Calculated properties

At the GGA-PBEsol level, Sn3GeSe4 (Cm) (at 1 GPa) shows a longest Se bond length in the first coordination shell of 3.034 Å and a ΔV/V_0 of -5.063 %.
According to WC, Sc3PdGa5 (P-62m) has a DOS within ~0.2 eV of E_F of 0.276 states/eV per atom.
At the LDA level, Y3Mg (Pm-3m) shows a V/N of 27.5 Å3/atom.
At the DD-RSH-CAM level, YGaCO (R-3m) shows a calculated E_g^dir of 2.718 eV.
At the HSE level, In3Al2PAs4 (R3m) shows a V/N of 25.6 Å3/atom.
According to HSE06+D3(BJ), SbNTe (P2_1/c) (+3% biaxial strain in the (001) plane) (remark: without LO-TO splitting) has a maximum zone-center phonon frequency (no LO-TO splitting) of 2463 cm^-1.
According to HSE, ZrGeO4 (zirconium orthogermanate) (I4_1/a) has a calculated band gap E_g of 5.83 eV.
At the GGA-PBEsol level, IrAsTe (Pca2_1) shows a bulk modulus B of 157 GPa.
At the PET-OMat-S (machine-learned potential) level, A15 V3Pt (remark: without LO-TO splitting) shows a maximum zone-center phonon frequency (no LO-TO splitting) of 297 cm^-1.
According to r²SCAN+D3(BJ), MgHgSiGeAs4 (I-4) has a V/N of 23.9 Å3/atom.
According to r²SCAN+SOC, Li3AuCl4 (R3m) has a V/N of 21.4 Å3/atom.
At the r²SCAN level, MgAs2 (I4122) shows a ΔH_f of -0.43 eV atom⁻¹.
According to HSE, InAl3As2Sb2 (R3m) has a lattice constant a of 4.266 Å, a lattice constant c of 41.83 Å, a ρ of 4.452 g cm⁻³, an average distance from each atom to its closest neighbor of 2.571 Å, a shortest As nearest-neighbour distance of 2.453 Å and a longest As bond length in the first coordination shell of 2.654 Å.
At the HSE level, HfZr2Ag (P4/mmm) shows a ΔH_f of -0.06 eV atom⁻¹.
At the PET-MAD-S 1.6 (machine-learned potential) level, HfNbRuZn (I4/mmm) (remark: doubtful: it relaxed to a cell whose proportions differ from the given one's by over 8%) shows a V/N of 16.5 Å3/atom.
According to EAM (force field), Ni3Pb (P6_3/mmc) (remark: doubtful: it relaxed to a cell whose proportions differ from the given one's by over 8%) has a wavenumber of the lowest-lying optical phonon at the Brillouin zone centre (negative if imaginary) of 59.39 cm^-1.
At the AM05 level, Ag4HF3 (Pm-3m) shows a wavenumber of the lowest-lying optical phonon at the Brillouin zone centre (negative if imaginary) of -267.7 cm^-1 and a linear birefringence (e-ray index minus o-ray index) of 0.000.
At the N12 level, BaCaBeSb2 (Cmc2_1) shows a wavenumber of the lowest-lying optical phonon at the Brillouin zone centre (negative if imaginary) of 50.69 cm^-1.
At the HSE level, SrPtGe3 (I4mm) (at 5 GPa) (remark: without LO-TO splitting) shows a maximum zone-center phonon frequency (no LO-TO splitting) of 246 cm^-1.
At the r²SCAN level, Zr2Ge (I4/mcm) shows a ρ of 7.047 g cm⁻³, an average distance from each atom to its closest neighbor of 2.807 Å, a lattice constant a of 6.668 Å, a lattice constant c of 5.408 Å and an average of the 15 shortest interatomic distances from the Zr site of 3.249 Å.
At the GGA-PBEsol level, fluorite-type PtSn2 (Fm-3m) shows a V/N of 22.4 Å3/atom. Experiment gives PtSn2 (Fm-3m) a volume of 22.19 Å³/atom (diffraction).
At the GGA-PBEsol level, Rb4RuO4 (C2/m) shows a wavenumber of the lowest-lying optical phonon at the Brillouin zone centre (negative if imaginary) of 73.43 cm^-1.
According to GGA-PBEsol, CuSi2P3 (Imm2) (remark: without LO-TO splitting) has a maximum zone-center phonon frequency (no LO-TO splitting) of 517 cm^-1.
According to r²SCAN, BaCaZnTe3 (Cmcm) has a V/N of 33.7 Å3/atom.